{"formula": "lithium aluminate", "sg": "No. 141", "xc": "SCAN+rVV10", "remark": "doubtful: it includes the strain energy of another functional's geometry", "heat of formation [eV atom⁻¹]": -3.08, "experiment": "LiAlO2 (P41212): formation enthalpy = -1190 kJ/mol, or -3.08 eV/atom (298 K, Kubaschewski's thermochemical tables)"}
{"formula": "Pd6Sb2P", "sg": "No. 189", "xc": "r2SCAN+SOC", "remark": "doubtful: it includes the strain energy of another functional's geometry", "heat of formation [eV atom⁻¹]": -0.41}
{"formula": "LaYMg6", "sg": "P4/mmm", "xc": "r2SCAN", "heat of formation [eV atom⁻¹]": -0.12}
{"formula": "Sc4HfN4", "sg": "No. 166", "xc": "optB88-vdW", "remark": "doubtful: it includes the strain energy of another functional's geometry", "heat of formation [eV atom⁻¹]": -2.03}
{"formula": "Pb2CdTe3", "sg": "No. 71", "xc": "r2SCAN", "heat of formation [eV atom⁻¹]": -0.46}
{"formula": "SrN", "sg": "C2/m", "xc": "LDA", "remark": "doubtful: it includes the strain energy of another functional's geometry", "heat of formation [eV atom⁻¹]": -0.82}
{"formula": "Au3Ag4", "sg": "No. 12", "xc": "PBEsol", "heat of formation [eV atom⁻¹]": 0.01}
{"formula": "AlCu", "sg": "No. 11", "xc": "PET-OMAD-S (machine-learned potential)", "heat of formation [eV atom⁻¹]": -0.18, "experiment": "AlCu (η2, C2/m): formation enthalpy = -39.9 kJ/mol"}
{"formula": "CaMg5InGa", "sg": "No. 15", "xc": "AM05", "remark": "doubtful: it includes the strain energy of another functional's geometry", "heat of formation [eV atom⁻¹]": -0.15}
{"formula": "zinc orthovanadate", "sg": "No. 64", "xc": "LDA", "remark": "doubtful: it includes the strain energy of another functional's geometry", "heat of formation [eV atom⁻¹]": -2.18}
{"formula": "Ti3Fe4Ga", "sg": "P4/mmm", "xc": "SOGGA", "remark": "doubtful: it includes the strain energy of another functional's geometry", "heat of formation [eV atom⁻¹]": -0.43}
{"formula": "ScInSi2O7", "sg": "No. 74", "xc": "vdW-DF", "remark": "doubtful: it includes the strain energy of another functional's geometry", "heat of formation [eV atom⁻¹]": -2.72}
{"formula": "Sc4GeS3", "sg": "No. 139", "xc": "HSE06", "remark": "doubtful: it includes the strain energy of another functional's geometry", "heat of formation [eV atom⁻¹]": -1.81}
{"formula": "Cs4Li3AgTi2Te8", "sg": "No. 5", "xc": "PET-MAD-S 1.6 (machine-learned potential)", "heat of formation [eV atom⁻¹]": -1.14}
{"formula": "Rb2Cd2OSe2", "sg": "C2/m", "xc": "r2SCAN", "heat of formation [eV atom⁻¹]": -1.18}
{"formula": "Ru6Al4SiGe", "sg": "No. 12", "xc": "HSE06", "remark": "doubtful: it includes the strain energy of another functional's geometry", "heat of formation [eV atom⁻¹]": -0.84}